Simulation summary

C15 TaV2 (Fd-3m), -1% uniaxial strain along [001] by MACE-MPA-0 (machine-learned potential) → mean atomic volume 15.1 Å3/atom [experimental value: unstrained TaV2 (Fd-3m): volume 15.29 Å³/atom (diffraction)]
rhombohedral Mg5S3Se2 (No. 160) by MACE-MPA-0 (machine-learned potential) (remark: without LO-TO splitting) → highest Γ-point phonon frequency 390 cm-1
6H-SiC, input structure in space group P63mc by PBEsol → ρ 3.204 g/cc, average nearest-neighbor distance ⟨dNN⟩ 1.889 Å, a 3.084 Å, lattice parameter c 15.13 Å, shortest Si–X distance (X any atom) 1.888 Å [experimental value: density 3.2 g/cm³ (α (6H)), a = 3.08, c = 15.11 Å (α, hexagonal, 300 K)]
monoclinic Hf2Ti5N7 (No. 12), C2/m-ordered, unlike-pair fraction 48% by GFN1-xTB (tight binding) → ΔE relative to the C2/m ordered structure (52% unlike pairs) 21.88 meV/atom
cubic RbAgF3 (No. 221), [111] axis strained uniaxially by +0.5% by SevenNet-0 (machine-learned potential) → strain energy 0.034 meV/atom, axial stress under uniaxial loading (tensile positive) 0.120 GPa
galena (PbS), uniaxial [001] strain of +2.4%, laterally clamped by GW (G₀W₀@PBEsol) → calculated lowest direct band-gap energy E_dir 0.825 eV [experimental value: unstrained PbS (rocksalt, Fm-3m): smallest direct gap 0.41 eV (300 K, direct)]
orthorhombic PtNiSi2 (No. 31), (001) biaxial strain, ε = -1% by PBE → a 3.470 Å, cell length b 5.356 Å, lattice parameter c 5.915 Å, ρ 9.363 g/cc, average nearest-neighbor distance ⟨dNN⟩ 2.362 Å, d_min(Pt–first shell) 2.356 Å
orthorhombic CoCu3 (No. 67) by PBEsol → magnetic moment per atom 0.42 μ_B/atom
rhombohedral Cu2BiCl (No. 160) by PBE → ρ 6.834 g/cc, average nearest-neighbor distance ⟨dNN⟩ 2.397 Å, a 3.688 Å, lattice parameter c 22.99 Å, ⟨d⟩ from the Cu site to its 4 NNs 2.525 Å
rhombohedral ZrRuN2 (No. 166), [11-20] axis strained uniaxially by +3% by PBEsol → mean atomic volume 10.5 Å3/atom
trigonal Nb3MoS2Se6 (No. 156) by PBEsol (remark: doubtful) → D(E) averaged from about 0.4 eV below to about 0.4 eV above EF 0.541 states/eV per atom
rhombohedral LiSbSe2 (No. 166) by SevenNet-0 (machine-learned potential) (remark: without LO-TO splitting) → highest Γ-point phonon frequency 217 cm-1
rhombohedral Zn2STe (No. 160) by PBE → mean atomic volume 24.6 Å3/atom
rhombohedral MgZnO2 (No. 166) by PET-MAD-S 1.6+D3(BJ) (machine-learned potential) → mean atomic volume 9.4 Å3/atom
tetragonal Sr2HfTiO6 (No. 123), under 5 GPa pressure by PET-OMat-S (machine-learned potential) → mean atomic volume 12.9 Å3/atom
WO3 (Cmcm), +1.6% biaxial strain in the (010) plane by PET-OMAD-S (machine-learned potential) → strain energy 7.112 meV/atom, ⟨σ∥⟩ (tension positive) 5.080 GPa
Pb2HfSnO6 (P4/mmm), at 5 GPa by PBE → a 4.110 Å, lattice parameter c 8.149 Å, ρ 9.743 g/cc, average nearest-neighbor distance ⟨dNN⟩ 2.211 Å, ⟨d⟩ from the Sn site to its 6 NNs 2.045 Å
cubic ScAl3N4 (No. 221) by WC → mean atomic volume 9.3 Å3/atom
rhombohedral Sc4InN5 (No. 166), (0001) biaxial strain, ε = +2% by MACE-MPA-0 (machine-learned potential) → strain energy 12.85 meV/atom, ⟨σ∥⟩ (tension positive) 8.462 GPa
orthorhombic In3PAs2 (No. 44) by PBEsol+D3(BJ) → E_f -0.15 eV/atom
tetragonal MnFe2Al (No. 139) by PBE (remark: doubtful: the gap is so narrow that the bands may be crossed or inverted) → calculated band gap 0.04 eV
monoclinic SnSi3CGe3 (No. 8) by GFN1-xTB (tight binding) (remark: without LO-TO splitting) → highest Γ-point phonon frequency 655 cm-1
orthorhombic GaScAl2O6 (No. 44) by SevenNet-l3i5 (machine-learned potential) → E_f -2.73 eV/atom
rhombohedral ScLuO3 (No. 167) by PBEsol (remark: doubtful: it includes the strain energy of another functional's geometry) → E_f -3.39 eV/atom